First-principles data

formula	space group	experiment	theory	V/N [Å³ per atom]
β-CdP2	P43212	volume = 23.04 Å³/atom (diffraction)	HSE	23
InCdPSe	#31	-	r²SCAN	27